{"compound": "Co3PtPd2", "space_group": "C2/m", "method": "r2SCAN meta-GGA", "lattice parameter a [angstrom]": 11.16, "cell parameter along the b axis [angstrom]": 2.680, "c [angstrom]": 5.461, "ρ_calc [g/cc]": 12.27, "average nearest-neighbor distance [angstrom]": 2.562, "cell angle beta (conventional cell) [degrees]": 104.4}
{"compound": "HfCoNiGa (110) surface", "space_group": "F-43m", "system": "8.5 Å thick film", "method": "HSE06 hybrid DFT", "net spin moment [μB/atom]": 0.35}
{"compound": "TiWSi (100) surface", "space_group": "Pnma", "system": "10.0 Å thick film", "method": "DFT-LDA", "calculated band gap [eV]": 0.00}
{"compound": "Ti4RhCo (110) surface", "space_group": "P4/mmm", "system": "8.5 Å thick film", "method": "PBEsol+DMFT", "largest lasting magnetic moment of any d shell in the paramagnetic regime [μB]": 0.332, "maximum short-time (τ = 0) d-shell moment [μB]": 1.679, "quasiparticle mass enhancement": 1.282}
{"compound": "La6IrTe2", "space_group": "P31m", "system": "neutral vacant Te site (VTe), 27-site supercell", "method": "DFT (PBEsol)", "near-Fermi-level density of states (DOS, window half-width ≈ 0.4 eV) [states/eV per atom]": 1.106}
{"compound": "HfZrSbAs (11-20) surface", "space_group": "P-3m1", "system": "3.9 Å thick film", "method": "rev-vdW-DF2", "remark": "doubtful: it includes the strain energy of another functional's geometry", "specific surface energy [J/m2]": 1.19}
{"compound": "AuGa", "space_group": "Pnma", "method": "r2SCAN meta-GGA", "lattice parameter a [angstrom]": 6.088, "cell parameter along the b axis [angstrom]": 3.665, "c [angstrom]": 6.361, "ρ_calc [g/cc]": 12.48, "average nearest-neighbor distance [angstrom]": 2.601, "minimum nearest-neighbour distance [angstrom]": 2.601, "measured": "a = 6.267, b = 3.421, c = 6.397 Å (diffraction, on the paper's own axes)"}
{"compound": "Bi2S2Te", "space_group": "R3m", "system": "two-dimensional (2D) nanosheet, 2-layer slab", "method": "sX-LDA", "calculated band gap [eV]": 0.56}
{"compound": "Sr8SnPbO12", "space_group": "R-3", "method": "DFT (PBEsol)", "volume [Å³ per atom]": 15.6}
{"compound": "Nb3C2", "space_group": "R-3c", "system": "(0001) surface, 7.5 Å film", "method": "HSE06 hybrid DFT", "remark": "doubtful: it includes the strain energy of another functional's geometry", "specific surface energy [J/m2]": 3.60}
{"compound": "Ba5Ga5Sn", "space_group": "P-6m2", "system": "Al substitutional on Sn (AlSn), sublattice concentration 1/4", "method": "r2SCAN meta-GGA", "ΔE_sub [eV]": 1.97}
{"compound": "Sn5S8Se2", "space_group": "P-3m1", "system": "neutral S-on-Se antisite defect (SSe), relative to the pure elements, supercell of 45 atoms", "method": "DFT-LDA", "remark": "doubtful: it includes the strain energy of another functional's geometry", "ΔE_f [eV]": -0.32}
{"compound": "MgHfZn11", "space_group": "P-1", "system": "Ag substitutional on Zn (AgZn) (site 5 of 7), sublattice concentration 1/22", "method": "r2SCAN meta-GGA", "lattice parameter a [angstrom]": 5.273, "cell parameter along the b axis [angstrom]": 6.584, "c [angstrom]": 6.694, "mean distance between the dopant and its 12 nearest neighbours [angstrom]": 2.795, "ΔV/V (per-atom volumes) [%]": 1.091}
{"compound": "Ti2CuSn", "space_group": "P4/mmm", "system": "Pd substitutional on Cu (PdCu), sublattice concentration 1/8", "method": "MACE-MPA-0 (machine-learned potential)", "ΔE_sub [eV]": -0.94}
{"compound": "ZrIrCuAl", "space_group": "F-43m", "method": "r2SCAN meta-GGA", "volume [Å³ per atom]": 15.5}
{"compound": "CuIn3 (110) surface", "space_group": "P21/m", "system": "3.5 Å thick film", "method": "r2SCAN meta-GGA", "E_vac − E_F [eV]": 4.10}
{"compound": "Ti4CoBi2", "space_group": "C2/c", "method": "HSE06 hybrid DFT", "near-Fermi-level density of states (DOS, window half-width ≈ 0.4 eV) [states/eV per atom]": 0.552}
{"compound": "AgC4N3", "space_group": "Ima2", "system": "sheet, 2 layers", "method": "r2SCAN+D3(BJ)", "average nearest-neighbor distance [angstrom]": 1.311, "thickness between the outermost atoms [angstrom]": 8.088, "mean layer spacing [angstrom]": 4.711}
{"compound": "In6GaSn2", "space_group": "C2/m", "method": "r2SCAN meta-GGA", "remark": "doubtful", "near-Fermi-level density of states (DOS, window half-width ≈ 0.2 eV) [states/eV per atom]": 0.399}
{"compound": "Ti3CuAl2", "space_group": "P2/m", "system": "Mn substitutional on Cu (MnCu), sublattice concentration 1/4", "method": "r2SCAN meta-GGA", "near-Fermi-level density of states (DOS, window half-width ≈ 0.4 eV) [states/eV per atom]": 0.887}
{"compound": "AgGaSTe", "space_group": "Cc", "method": "DFT (PBEsol)", "volume [Å³ per atom]": 25.0}
{"compound": "MgHg2Zn2Se5 (100) surface", "space_group": "I-4m2", "system": "8.3 Å thick film", "method": "PBEsol+D3(BJ)", "calculated band gap [eV]": 1.14}
{"compound": "P2S3 (diphosphorus trisulfide)", "space_group": "Pmn21", "system": "two-dimensional (2D) nanosheet, 3-layer slab", "method": "r2SCAN+D3(BJ)", "ionization potential (IP) [eV]": 6.25}
{"compound": "Ti4MnCu", "space_group": "P4/mmm", "system": "neutral Ti-on-Cu antisite defect (TiCu), relative to the pure elements, supercell of 24 atoms", "method": "r2SCAN meta-GGA", "remark": "doubtful: the cells may be in different spin or electronic states, so their differences needn't come from the stated change", "ΔE_f [eV]": 0.72}
{"compound": "La3Cu4P4O2", "space_group": "I4/mmm", "system": "(101) surface, 7.9 Å film", "method": "HSE06 hybrid DFT", "E_vac − E_F [eV]": 4.30}
{"compound": "Pt3Pd (0001) surface", "space_group": "P63/mmc", "system": "7.0 Å thick film", "method": "HISS", "E_vac − E_F [eV]": 6.03}
{"compound": "CoAl2", "space_group": "P4/mmm", "method": "rev-vdW-DF2", "near-Fermi-level density of states (DOS, window half-width ≈ 0.4 eV) [states/eV per atom]": 0.451}
{"compound": "Al2Si2O7 (010) surface", "space_group": "P21/c", "system": "9.3 Å thick film", "method": "N12-SX", "E_vac − E_CBM [eV]": 2.68}
{"compound": "Fe2PtNi5", "space_group": "R3m", "method": "SevenNet-0 (machine-learned potential)", "modulus of rigidity (Hill average) [GPa]": 54.04, "Hill Young's modulus E_H [GPa]": 150.0, "single-crystal elastic constant C11 [GPa]": 302.2, "single-crystal elastic constant C12 [GPa]": 189.0, "single-crystal elastic constant C13 [GPa]": 152.2, "single-crystal elastic constant C33 [GPa]": 422.4}
{"compound": "Ca2Ir3ZnGa4", "space_group": "P-4m2", "method": "DFT-LDA", "near-Fermi-level density of states (DOS, window half-width ≈ 0.4 eV) [states/eV per atom]": 0.458}
{"compound": "LaInOSe2 (100) surface", "space_group": "P4/nmm", "system": "8.2 Å thick film", "method": "r2SCAN meta-GGA", "specific surface energy [J/m2]": 0.48}
{"compound": "Sc2AgGa (110) surface", "space_group": "P4/mmm", "system": "7.0 Å thick film", "method": "HSE06 hybrid DFT", "E_vac − E_F [eV]": 3.71}